Computed values

When Cr2Se3 (R-3) is measured, the volume is 19.49 Å³/atom (diffraction). According to PBEsol, Cr₂Se₃ (R3̄, rhombohedral) has a V/N of 18.4 A^3/atom. As measured, CoGeO3 (C2/c) has an ordered moment of 2.86 μB (single crystal, for Co, 3 K, single-crystal neutron diffraction). At the MS2 level, clinopyroxene CoGeO₃ (moments aligned ferromagnetically) shows a largest atomic spin magnetic moment of 2.605 μ_B. At the PET-OMAD-S (machine-learned potential) level, BaSrTi2O6 (I4mm) (+3% uniaxial strain along [100]) shows a V/N of 12.4 A^3/atom. When Fe3Ge (P63/mmc) is measured, the volume is 12.21 Å³/atom (diffraction). According to PBE, D03 Fe₃Ge has a V/N of 11.7 A^3/atom. According to HSE06@PBE, MgK₂O₂ (Immm, orthorhombic) has a calculated bandgap of 2.62 eV. According to MACE-MPA-0 (machine-learned potential), SnMgN₂ (R3m, rhombohedral) has an elastic stiffness constant C44 of 46.55 GPa, a ν_VRH of 0.309, a polycrystalline longitudinal elastic wave velocity v_l of 6.489 km s⁻¹, a transverse sound velocity v_t of the polycrystalline aggregate of 3.414 km s⁻¹ and a Debye temperature from elastic constants of 464.9 K. At the LDA level, Cd₂SnSe₂Te (P3m1, trigonal) shows a V/N of 24.6 A^3/atom. At the PBE+U level, SnVO₄ (Cmmm, orthorhombic) shows a net magnetization of 0.17 Bohr magnetons per atom. According to PET-OMat-S (machine-learned potential), Mg₂CaN₂ (P3̄m1, trigonal) has a V/N of 13.4 A^3/atom. At the PBE level, ScGaAl2O6 (R3) (+4.5% biaxial strain in the (0001) plane, other dimensions held) (remark: without LO-TO splitting) shows a highest phonon wavenumber at q = 0 (without LO–TO splitting) of 597 1/cm. At the HSE06 level, a sheet of PbGeSe2Te (on the lattice of PbSnSe2Te) shows a calculated bandgap of 0.00 eV. Experimentally, unstrained BiCuS2 (Pnma) has a volume of 21.85 Å³/atom (diffraction). According to RPBE, BiCuS₂ (Pnma, orthorhombic) (ε_biax = +3.6% in the (001) plane) has a V/N of 24.8 A^3/atom. According to RPBE, cubic perovskite RbMnF3 (Pm-3m) (on the lattice of RbVF3) has a calculated bandgap of 2.96 eV. At the LDA level, HfNbTi2Si4 (Pmmm) (at 2 GPa) shows a calculated bandgap of 0.00 eV. At the PBEsol level, RuCo2Cu (Imm2) shows a net magnetization of 0.75 Bohr magnetons per atom. According to PBE, ordered Si₁.₅Ge₁.₅N₄ (Pm, monoclinic) (sheared by +4.5% between the [100] and [010] axes) has a calculated smallest valence-to-conduction band gap at the same k-point of 3.127 eV. According to HSE03, Bi₂OSBr₂ (P4̄m2, tetragonal) has a calculated bandgap of 1.80 eV. At the LDA level, ZrHfSr₂O₆ (I4/m, tetragonal) (ε_biax = +0.8% in the (001) plane) (remark: doubtful) shows a directionally averaged hole effective mass (harmonic mean) of 2.485 m_0. At the PBEsol level, Ta₂HfC₃ (P3̄m1, trigonal) (-0.5% strain applied along the [11̄00] axis) shows a cell parameter a of 3.166 Å, a cell parameter along the c axis of 7.788 Å, a density of 14.11 g/cm3, an average nearest-neighbor distance of 2.232 Å, a shortest Hf–neighbor distance in the first coordination shell of 2.276 Å and a maximum distance from Hf to its first-shell neighbors of 2.281 Å. At the PBE level, W4GeSi7 (Pm) (+5.4% shear strain between [100] and [010]) shows an average nearest-neighbor distance of 2.590 Å, a shortest W–neighbor distance in the first coordination shell of 2.585 Å and a maximum distance from W to its first-shell neighbors of 2.710 Å. According to PBEsol, MoWReO₉ (P2/m, monoclinic) (with the lattice vectors of CrWMoO₉) has an electronic DOS in a window of about ±0.4 eV centered on the Fermi energy of 0.122 states/eV per atom. According to PBEsol, CuAu-ordered Ga2SbAs (P-4m2) (remark: doubtful) has a V/N of 25.6 A^3/atom. At the MACE-MPA-0 (machine-learned potential) level, a 2D form of PtHf₂S₅Se (uniaxially strained in-plane by +2%, normal to a shortest lattice vector) shows a strain energy of 2.224 meV/atom and a uniaxial membrane stress (negative in compression) of 0.965 N/m. At the RPBE level, CuAu-ordered GaAlAs2 (P-4m2) shows a V/N of 24.4 A^3/atom. At the PBE level, ordered Hf₁.₅Zr₀.₅N (Amm2, orthorhombic) (ε_biax = -3% in the (001) plane) (remark: doubtful) shows a strain energy of 40.08 meV/atom. According to PBEsol, AuPt (P6̄m2, hexagonal) has a V/N of 16.0 A^3/atom. At the GW (G0W0 from PBE) level, MgS2 (R-3m) (+4.5% shear strain between [0001] and [1-100]) shows a calculated bandgap of 2.40 eV. According to PBE, SrKCO₃F (P6̄m2, hexagonal) (ε_biax = +2% in the (112̄0) plane) has a (112̄0) out-of-plane strain of -1.261 %. As measured, unstrained Al3Mo (Cm) has a volume of 15.11 Å³/atom (diffraction). According to PBE, D022 Al₃Mo (-0.8% strain applied along the [110] axis) has a V/N of 15.1 A^3/atom. At the PBEsol level, Ni4SiGe3 (Pm) (-1.6% biaxial strain in the (100) plane) shows an electronic DOS in a window of about ±0.2 eV centered on the Fermi energy of 0.282 states/eV per atom, a strain energy of 3.389 meV/atom and a mean in-plane normal stress in the tension-positive convention of -2.546 GPa. At the PBE level, Sc2AlBi3 (P-6m2) shows a cell parameter a of 4.354 Å, a cell parameter along the c axis of 10.19 Å, a density of 7.382 g/cm3 and an average nearest-neighbor distance of 3.013 Å. At the PBE level, TiHf₄CN₄ (R3m, rhombohedral) (ε_biax = -1.5% in the (101̄0) plane) shows a V/N of 11.2 A^3/atom.